First-principles data

[MS0] Bi₂Y₆SbO₆ (Fmmm) (remark: doubtful: it includes the strain energy of another functional's geometry): energy of mixing from Y2BiO2 and Y2SbO2 in the I4/mmm structure = 0.579 meV/atom
[r2SCAN+rVV10] MnY₂Se₄ (I4₁/amd), In replacing Mn (In_Mn), 1-in-4 replacement (remark: doubtful: the moment doesn't fit the electron count, so bands are partly filled on this k-mesh): net spin moment of the cell = 14.89 μB, largest spin moment on one atom = 4.487 μB
[HSE06] CoMn (Pmma): computed band gap = 0.00 eV
[r2SCAN+D3(BJ)-ATM] LaIrGe (P213), (001) surface, 6.5 Å film: surface energy = 1.46 J/m2
[TPSS] Al₇Ag₂Mg₃ (R3̄m), neutral Mg vacancy (V_Mg) (20-fold site), 48-atom host supercell: density of states within about 0.4 eV of the Fermi level = 0.351 states/eV per atom
[HSE06] Cr (Im-3m), (311) surface, 11.5 Å film: work function = 4.05 eV; vs experiment: Cr (α, bcc, Im-3m): work function 4.5 eV
[r2SCAN] Mo₃S₃I (R3̄): density of states within about 0.4 eV of the Fermi level = 0.572 states/eV per atom
[BLYP] Y5Ge3 (P63/mcm), neutral Xe interstitial, 32-atom cell: density of states within about 0.4 eV of the Fermi level = 0.708 states/eV per atom
[HSE06] Sc5Ga2N7 (C2/m), (100) surface, 9.8 Å film: ionization energy = 5.47 eV
[GAM] (100) FeVTa₆ surface (I4/mmm), slab thickness = 11.2 Å (remark: doubtful: it includes the strain energy of another functional's geometry): surface energy = 3.08 J/m2
[HISS] (110) NiPdSr₂As₄ surface (Amm2), slab thickness = 7.8 Å: density of states within about 0.2 eV of the Fermi level = 0.344 states/eV per atom
[rVV10] ordered Sn₀.₅Ge₀.₅SSe (P2₁/m), In replacing Sn (In_Sn), 1-in-4 replacement (remark: doubtful: the moment doesn't fit the electron count, so bands are partly filled on this k-mesh): net spin moment of the cell = 0.778 μB, largest spin moment on one atom = 0.183 μB
[r2SCAN+D3(BJ)] TaZrHf₃S₁₀ (P3m1), Ti replacing Hf (Ti_Hf) (site 2 of 3), 1-in-9 replacement: density of states within about 0.4 eV of the Fermi level = 0.256 states/eV per atom
[BEEF-vdW] Ca2RuZn3 (R-3m), Zr substituting for Ca, 1 in 8: substitution energy = 0.21 eV
[vdW-DF-C09] (101̄0) CdPb₂Se₃ surface (P3̄m1), slab thickness = 7.3 Å: computed band gap = 0.96 eV
[HISS] (112̄0) AuBa₂N surface (R3m), slab thickness = 7.9 Å (remark: doubtful: it includes the strain energy of another functional's geometry): surface energy = 0.30 J/m2
[r2SCAN+SOC] CsZnAs (C2/m), (010) surface, 8.3 Å film (remark: doubtful: it includes the strain energy of another functional's geometry): surface energy = 0.42 J/m2
[DD-r2SCANH] tetragonal LaVO4 (I41/amd), Ir substituting for V, 1 in 6 (remark: doubtful): computed widest gap near the Fermi level = 2.801 eV; vs experiment: undoped LaVO4 (monoclinic monazite, P21/c): band gap 3.4 eV (powder, 300 K, diffuse reflectance)
[WC] (010) AlCuSeTe surface (Cc), slab thickness = 16.3 Å: computed smallest direct gap = 1.493 eV
[LDA] ordered AgIn₀.₅Ga₀.₅S₂ (C2/m): computed band gap = 0.67 eV
[r2SCAN] In₂S₂Se (C2/c), Pb replacing In (Pb_In), 1-in-12 replacement: lattice constant a = 11.71 Å, lattice constant b = 6.738 Å, lattice constant c = 7.291 Å, mean distance from the doped site to its 6 nearest neighbours = 2.829 Å, change in volume per atom = 1.810 %
[optB88-vdW] Ti2VSi2Ge (Cmmm), (010) surface, 6.4 Å film: density of states within about 0.2 eV of the Fermi level = 0.716 states/eV per atom, spin polarisation near the Fermi level = -6.07 %, largest spin moment on one atom = 0.800 μB
[HSE06] Pt2Al3 (P-3m1): computed band gap = 0.00 eV
[PBEsol] orthorhombic BeSiN₂ (Pna2₁), Mg replacing Si (Mg_Si), 1-in-16 replacement (remark: doubtful: the cell isn't fully relaxed): net spin moment of the cell = 2 μB, largest spin moment on one atom = 0.240 μB
[MS-PBEl] Be2Hf (P6/mmm), Ti substituting for Hf, 1 in 12: density of states within about 0.4 eV of the Fermi level = 0.557 states/eV per atom
[PBEsol] CdKCl₃ (Imma), S replacing Cl (S_Cl) (4-fold site), 1-in-18 replacement: net spin moment of the cell = 1 μB, largest spin moment on one atom = 0.589 μB
[SG4] (101) Ir₄RuW₅ surface (P4/mmm), slab thickness = 10.9 Å: work function = 4.47 eV
[r2SCAN+D3(BJ)] triclinic CaGe₂O₅, Nb replacing Ca (Nb_Ca), doped with 16.7% niobium (remark: doubtful: the moment doesn't fit the electron count, so bands are partly filled on this k-mesh): net spin moment of the cell = 2.066 μB, largest spin moment on one atom = 1.175 μB
[HSE06] Rb₂O, slab model of the (101̄0) surface, thickness ~14 Å, Na replacing the outermost Rb atoms: computed band gap = 1.13 eV
[PBEsol] Pd₇Ta (C2/m), neutral Pd vacancy (V_Pd) (next to 12 Pd), 32-atom cell, Pd-rich growth conditions: formation energy = 1.67 eV
[PBEsol] LaRu2In2B (P4/mmm), P substituting for B, 1 in 4: substitution energy = -0.85 eV
[r2SCAN] CrTa₃, slab model of the (110) surface, thickness ~9 Å, Mn replacing the outermost Cr atoms: work function = 4.65 eV